r2SCAN+rVV10 shifted to the HSE06 gap gives Cd₂Ge₂As₃P in #5 a long-wavelength refractive index of 3.48, an electronic dielectric constant of 12.1, a n at 589 nm of 4.61, a birefringence Δn at long wavelengths of 0.058, a birefringence Δn at 589 nm of 0.288 and a direct-transition absorption onset at α = 1 × 10⁴ cm⁻¹ of 1.05 eV. r2SCAN+rVV10 shifted to the HSE06 gap predicts that C₁₆H₁₁OCl in #1 has a long-wavelength refractive index of 1.95, an electronic dielectric constant of 3.79, a n at 589 nm of 2.09, a birefringence Δn at long wavelengths of 0.723, a birefringence Δn at 589 nm of 0.966 and a direct-transition absorption onset at α = 1 × 10⁴ cm⁻¹ of 3.02 eV. r2SCAN+U+rVV10 shifted to the HSE06 gap gives the cesium cobalt chromium chloride CsCoCrCl₆ in #5 a long-wavelength refractive index of 1.75, an electronic dielectric constant of 3.07, a n at 589 nm of 1.79, a birefringence Δn at long wavelengths of 0.021, a birefringence Δn at 589 nm of 0.027 and a V-number of 25. r2SCAN+U shifted to the HSE06 gap predicts that the cesium lithium manganese oxide Cs₂LiMnO₄ in #36 has a long-wavelength refractive index of 1.81, an electronic dielectric constant of 3.28, a n at 589 nm of 1.86, a birefringence Δn at long wavelengths of 0.034, a birefringence Δn at 589 nm of 0.041 and a V-number of 25. r2SCAN+rVV10 shifted to the HSE06 gap predicts that intermetallic Sr₂CaBi₂ in #72 has a long-wavelength refractive index of 3.05, an electronic dielectric constant of 9.27, a n at 589 nm of 3.82, a birefringence Δn at long wavelengths of 0.132, a birefringence Δn at 589 nm of 0.827 and a direct-transition absorption onset at α = 1 × 10⁴ cm⁻¹ of 1.39 eV. r2SCAN shifted to the HSE06 gap predicts that Gd₆MnSi₂S₁₄ in #143 has a long-wavelength refractive index of 2.53, an electronic dielectric constant of 6.39, a n at 589 nm of 2.68, a birefringence Δn at long wavelengths of 0.006, a birefringence Δn at 589 nm of 0.013 and a direct-transition absorption onset at α = 1 × 10⁴ cm⁻¹ of 2.59 eV. r2SCAN shifted to the HSE06 gap predicts that the sodium lanthanum tungsten oxide Na₅LaW₄O₁₆ in #88 has a long-wavelength refractive index of 1.82, an electronic dielectric constant of 3.30, a n at 589 nm of 1.85, a birefringence Δn at long wavelengths of 0.004, a birefringence Δn at 589 nm of 0.004 and a V-number of 39. r2SCAN shifted to the HSE06 gap gives the magnesium manganese nitride Mg₃MnN₃ in #63 a long-wavelength refractive index of 2.82, an electronic dielectric constant of 7.98, a n at 589 nm of 2.61, a birefringence Δn at long wavelengths of 0.629, a birefringence Δn at 589 nm of 0.501 and a direct-transition absorption onset at α = 1 × 10⁴ cm⁻¹ of 1.67 eV. r2SCAN shifted to the HSE06 gap gives NH₄Ge₃O₄(BO₄) in #2 a long-wavelength refractive index of 1.64, an electronic dielectric constant of 2.68, a n at 589 nm of 1.65, a birefringence Δn at long wavelengths of 0.017, a birefringence Δn at 589 nm of 0.018 and a V-number of 58. r2SCAN shifted to the HSE06 gap+SOC gives BiTiTaO6 in P-31c a long-wavelength refractive index of 2.36, an electronic dielectric constant of 5.55, a n at 589 nm of 2.47, a birefringence Δn at long wavelengths of 0.035, a birefringence Δn at 589 nm of 0.027 and a V-number of 15. r2SCAN shifted to the HSE06 gap gives the sodium calcium hafnium hydride Na₂CaHfH₈ in #82 a long-wavelength refractive index of 1.84, an electronic dielectric constant of 3.40, a n at 589 nm of 1.90, a birefringence Δn at long wavelengths of 0.013, a birefringence Δn at 589 nm of 0.004 and a V-number of 20. r2SCAN shifted to the HSE06 gap gives α-LaB₃O₆ a long-wavelength refractive index of 1.71, an electronic dielectric constant of 2.91, a n at 589 nm of 1.72, a birefringence Δn at long wavelengths of 0.075, a birefringence Δn at 589 nm of 0.077 and a V-number of 77. Experimentally, it has a refractive index of 1.662 (monoclinic, single crystal, at 589 nm, least principal value). r2SCAN+U shifted to the HSE06 gap predicts that the calcium hafnium vanadium oxide Ca₂HfVO₆ in #14 has a long-wavelength refractive index of 2.13, an electronic dielectric constant of 4.54, a n at 589 nm of 2.23, a birefringence Δn at long wavelengths of 0.056, a birefringence Δn at 589 nm of 0.064 and a direct-transition absorption onset at α = 1 × 10⁴ cm⁻¹ of 2.77 eV. r2SCAN+rVV10 shifted to the HSE06 gap predicts that C₆H₅N₅ in #2 has a long-wavelength refractive index of 1.80, an electronic dielectric constant of 3.23, a n at 589 nm of 1.84, a birefringence Δn at long wavelengths of 0.490, a birefringence Δn at 589 nm of 0.537 and a V-number of 26. r2SCAN shifted to the HSE06 gap predicts that Fr2RbPdF6 in I4/mmm has a long-wavelength refractive index of 1.61, an electronic dielectric constant of 2.58, a n at 589 nm of 1.63, a birefringence Δn at long wavelengths of 0.013, a birefringence Δn at 589 nm of 0.006 and a V-number of 38. r2SCAN+rVV10 shifted to the HSE06 gap gives C30H30HgN4 in P-1 a long-wavelength refractive index of 1.95, an electronic dielectric constant of 3.81, a n at 589 nm of 2.14, a birefringence Δn at long wavelengths of 0.661, a birefringence Δn at 589 nm of 1.021 and a direct-transition absorption onset at α = 1 × 10⁴ cm⁻¹ of 2.52 eV. r2SCAN shifted to the HSE06 gap predicts that BaYbSi₄N₇ in #186 has a long-wavelength refractive index of 2.02, an electronic dielectric constant of 4.09, a n at 589 nm of 2.05, a birefringence Δn at long wavelengths of 0.013, a birefringence Δn at 589 nm of 0.016 and a V-number of 41. r2SCAN shifted to the HSE06 gap gives the vanadium iron aluminum silicide VFe₄AlSi₂ in #166 a long-wavelength refractive index of 4.59, an electronic dielectric constant of 21.1, a n at 589 nm of 6.27, a birefringence Δn at long wavelengths of 0.020, a birefringence Δn at 589 nm of 0.040 and a direct-transition absorption onset at α = 1 × 10⁴ cm⁻¹ of 1.71 eV. r2SCAN shifted to the HSE06 gap predicts that Ca2(O2)F2 in C2/m has a long-wavelength refractive index of 1.58, an electronic dielectric constant of 2.50, a n at 589 nm of 1.59, a birefringence Δn at long wavelengths of 0.115, a birefringence Δn at 589 nm of 0.119 and a V-number of 74. r2SCAN+rVV10 shifted to the HSE06 gap gives RbCaCdCl5 in C2/c a long-wavelength refractive index of 1.64, an electronic dielectric constant of 2.70, a n at 589 nm of 1.67, a birefringence Δn at long wavelengths of 0.029, a birefringence Δn at 589 nm of 0.032 and a V-number of 41. r2SCAN shifted to the HSE06 gap predicts that Eu₂H₃I in #164 has a long-wavelength refractive index of 2.41, an electronic dielectric constant of 5.79, a n at 589 nm of 2.78, a birefringence Δn at long wavelengths of 0.112, a birefringence Δn at 589 nm of 0.108 and a direct-transition absorption onset at α = 1 × 10⁴ cm⁻¹ of 1.76 eV. r2SCAN shifted to the HSE06 gap gives the hafnium zirconium oxide Hf₃ZrO₈ in #121 a long-wavelength refractive index of 2.11, an electronic dielectric constant of 4.47, a n at 589 nm of 2.15, a birefringence Δn at long wavelengths of 0.091, a birefringence Δn at 589 nm of 0.097 and a V-number of 48. r2SCAN shifted to the HSE06 gap predicts that the potassium strontium cerium oxide K₂SrCeO₄ in #10 has a long-wavelength refractive index of 1.82, an electronic dielectric constant of 3.33, a n at 589 nm of 1.86, a birefringence Δn at long wavelengths of 0.143, a birefringence Δn at 589 nm of 0.159 and a V-number of 29. r2SCAN shifted to the HSE06 gap gives the lithium silver palladium fluoride Li₂AgPdF₆ in #1 a long-wavelength refractive index of 1.86, an electronic dielectric constant of 3.47, a n at 589 nm of 2.17, a birefringence Δn at long wavelengths of 0.181, a birefringence Δn at 589 nm of 0.357 and a direct-transition absorption onset at α = 1 × 10⁴ cm⁻¹ of 2.38 eV. r2SCAN+rVV10 shifted to the HSE06 gap predicts that the rubidium cerium silver selenide RbCeAgSe₃ in #63 has a long-wavelength refractive index of 2.61, an electronic dielectric constant of 6.82, a n at 589 nm of 3.45, a birefringence Δn at long wavelengths of 0.366, a birefringence Δn at 589 nm of 1.085 and a direct-transition absorption onset at α = 1 × 10⁴ cm⁻¹ of 1.88 eV. r2SCAN+rVV10 shifted to the HSE06 gap gives the cesium cadmium bromide CsCd₃Br₇ in #12 a long-wavelength refractive index of 1.98, an electronic dielectric constant of 3.94, a n at 589 nm of 2.05, a birefringence Δn at long wavelengths of 0.102, a birefringence Δn at 589 nm of 0.124 and a V-number of 19. r2SCAN+rVV10 shifted to the HSE06 gap predicts that C15H17ClN2 in P-1 has a long-wavelength refractive index of 1.73, an electronic dielectric constant of 2.99, a n at 589 nm of 1.76, a birefringence Δn at long wavelengths of 0.190, a birefringence Δn at 589 nm of 0.218 and a V-number of 30. r2SCAN shifted to the HSE06 gap predicts that the sodium silver hafnium fluoride NaAgHfF₆ in #163 has a long-wavelength refractive index of 1.48, an electronic dielectric constant of 2.19, a n at 589 nm of 1.49, a birefringence Δn at long wavelengths of 0.016, a birefringence Δn at 589 nm of 0.016 and a V-number of 74. r2SCAN+rVV10 shifted to the HSE06 gap gives the lithium strontium gadolinium selenide LiSrGdSe₃ in #12 a long-wavelength refractive index of 2.41, an electronic dielectric constant of 5.79, a n at 589 nm of 2.58, a birefringence Δn at long wavelengths of 0.058, a birefringence Δn at 589 nm of 0.080 and a direct-transition absorption onset at α = 1 × 10⁴ cm⁻¹ of 2.59 eV. r2SCAN shifted to the HSE06 gap gives GeO2 in I4/m a long-wavelength refractive index of 1.79, an electronic dielectric constant of 3.21, a n at 589 nm of 1.81, a birefringence Δn at long wavelengths of 0.068, a birefringence Δn at 589 nm of 0.068 and a V-number of 55. As measured, GeO2 (P42/mnm) has an electronic permittivity of 4.1 (in the basal plane). As measured, GeO2 (amorphous) has a refractive index of 1.6. As measured, GeO2 (hexagonal, P3121) has a size of the birefringence of 0.04. r2SCAN shifted to the HSE06 gap gives Ag₂AuSbS₄ in #31 a long-wavelength refractive index of 2.79, an electronic dielectric constant of 7.80, a n at 589 nm of 3.16, a birefringence Δn at long wavelengths of 0.102, a birefringence Δn at 589 nm of 0.942 and a direct-transition absorption onset at α = 1 × 10⁴ cm⁻¹ of 1.55 eV. r2SCAN shifted to the HSE06 gap gives the actinium zirconium oxide Ac₂Zr₂O₇ in #227 a long-wavelength refractive index of 2.01, an electronic dielectric constant of 4.05, a n at 589 nm of 2.05, a V-number of 41, a direct-transition absorption onset at α = 1 × 10⁴ cm⁻¹ of 6.12 eV and a calculated absorption onset relative to the band gap of 0.38 eV.